First-principles data

When TiNiGeSi [Pm] is calculated with TPSS (remark: doubtful: it includes the strain energy of another functional's geometry), the formation energy is -0.42 eV/atom.
When Br2Cd3Cl2F2 [Fmmm] (under uniaxial strain of +1% in the [001] direction) is calculated with PBE, the energy relative to the unstrained cell is 0.181 meV/atom and the uniaxial stress, positive in tension is 0.291 GPa.
We ran PBE on zinc-blende CdTe [F-43m] (+1.6% uniaxial strain along [001]) and found that its lowest optical phonon at the zone centre (negative if imaginary) is 129.9 cm⁻¹.
We ran vdW-DF-C09 on FeNi [C2/m] and found that its magnetic moment is 1.63 μB/atom. When Fe0.5Ni0.5 (alloy, Fm-3m) is measured, the saturation moment per atom is 1.65 μB (magnetisation).
We ran PBEsol on TaNbAsP [Imm2] (+1.5% biaxial strain in the (001) plane, other dimensions held) (remark: doubtful: the average over energy may be far from the value at the Fermi level itself, and can even change the other way) and found that its density of states within about 0.2 eV of the Fermi level is 0.176 states/eV per atom.
We ran LDA on InN7Sc6 [Immm] (under an applied pressure of 3 GPa) and found that its volume is 11.0 Å³/atom.
When GaSeTeTl [P4/mbm] is calculated with MACE-MPA-0 (machine-learned potential), the highest zone-centre vibration of the computed cell is 230.4 cm⁻¹ and the energy relative to the Ima2 order is -7.795 meV/atom.
We ran LDA on CSi [Cm] ([010] axis strained by +1.6%, remaining dimensions unchanged) and found that its density of states within about 0.2 eV of the Fermi level is 0.208 states/eV per atom.
We ran PBEsol on Ba2NbO6Ti [P4/mmm] (shear strain of +2.25% between the [100] and [001] directions) and found that its mean distance to the nearest neighbour is 2.173 Å, its shortest distance from Ti to its first shell of neighbours is 2.007 Å and its longest distance from Ti to its first shell of neighbours is 2.017 Å.
When NaNbO3 [R3m] (ε_biax = +2.4% in the (11-20) plane) is calculated with PBE, the energy relative to the unstrained cell is 8.742 meV/atom and the mean in-plane stress, positive in tension is 4.480 GPa.
We ran PET-OMat-S (machine-learned potential) on ordered Sn0.25Ge0.75 [P-3m1] (ε_biax = -0.8% in the (0001) plane) and found that its volume is 26.7 Å³/atom.
We ran PBEsol on In4NSb3 [P3m1] and found that its density is 5.908 g/cm³, its mean distance to the nearest neighbour is 2.574 Å, its lattice constant a is 4.334 Å, its lattice constant c is 14.49 Å and its mean distance from the N site to its 4 nearest neighbours is 2.436 Å.
When AsFSn2 [Pmn21] is calculated with rev-vdW-DF2, the formation energy is -0.83 eV/atom.
We ran PBEsol on delafossite AgAlO2 [R-3m] and found that its volume is 11.0 Å³/atom. Experimentally, AgAlO2 (P63/mmc) has a volume of 11.09 Å³/atom (diffraction).
We ran PBE on ZrCrN2 [P4/mmm] and found that its density of states within about 0.2 eV of the Fermi level is 0.359 states/eV per atom, its mean Fermi velocity is 5.593 10⁵ m/s, its spin polarisation near the Fermi level is 33.05 % and its largest spin moment on one atom is 3.094 μB.
We ran PBE+D3(BJ) on ordered In0.25Al0.75N [Cm] (under uniaxial strain of +0.5% in the [001] direction) and found that its volume is 11.7 Å³/atom.
We ran LDA on GeIn2Te4 [R-3m] and found that its formation energy is -0.08 eV/atom.
When C2Si5 [Imma] is calculated with PBE, the computed smallest direct gap is 0.750 eV.
We ran PBEsol on SrS2 [I4/mcm] (remark: without LO-TO splitting) and found that its highest zone-center phonon is 476 cm-1. In the lab, SrS2 (C2/c) shows a highest zone-centre phonon of 474 cm⁻¹ (nanostructure, Raman).
When GaPSZn [R3m] is calculated with LDA, the computed band gap is 1.72 eV.
When hexagonal MoP (under uniaxial strain of +0.8% in the [0001] direction) is calculated with PBE, the volume is 14.6 Å³/atom. Experiment gives unstrained MoP (P-6m2) a volume of 14.35 Å³/atom (diffraction).
When MoS6Se2W3 [P3m1] (under uniaxial strain of -1.5% in the [11-20] direction) is calculated with MACE-MPA-0+D3(BJ) (machine-learned potential), the energy relative to the unstrained cell is 3.149 meV/atom and the uniaxial stress, positive in tension is -3.676 GPa.
When ReTa [Cmmm] (under uniaxial strain of +0.5% in the [010] direction) is calculated with PET-OMat-S (machine-learned potential), the volume is 16.5 Å³/atom.
When AuLi7O4 [R-3m] (under an applied pressure of 16 GPa) is calculated with PBE, the electron effective mass is 1.03 m_e.
We ran LDA on ordered Ge0.5Sn0.5 [Fm-3m] and found that its bulk modulus is 71 GPa.
We ran revPBE on Ni3Ta [I4/mmm] (same cell size and shape as Ni3Fe) and found that its density of states within about 0.2 eV of the Fermi level is 0.342 states/eV per atom, its mean Fermi velocity is 4.739 10⁵ m/s and its largest spin moment on one atom is 0.000 μB.
We ran GFN1-xTB (tight binding) on a nanosheet of MoS2 (uniaxial strain of +2% parallel to the shortest primitive vector, no Poisson relaxation) and found that its energy relative to the unstrained cell is 3.165 meV/atom and its uniaxial stress, positive in tension is 1.589 N/m.
When Cl4CsMnRb [I4mm] (antiferromagnetic order between adjacent (110) planes) is calculated with r2SCAN (remark: doubtful: it includes the strain energy of another functional's geometry), the energy relative to the ferromagnetic start is -48.55 meV per Mn atom.
We ran PBE on Ti3W2Si3 [P63/mcm] and found that its volume is 15.3 Å³/atom.
We ran rev-vdW-DF2 on InVP2Cl2 [Pm] (+0.5% biaxial strain in the (100) plane) and found that its largest spin moment on one atom is 1.756 μB, its energy relative to the unstrained cell is 0.129 meV/atom and its mean in-plane stress, positive in tension is 0.258 GPa.
We ran PBEsol on O2V [I4/mmm] (remark: doubtful: it includes the strain energy of another functional's geometry) and found that its formation energy is -2.43 eV/atom. Experimentally, O2V (P21/c) has a formation enthalpy of -172 kcal/mol (298 K).
When Cd2MgS3 [P63mc] is calculated with LDA, the computed band gap is 1.30 eV.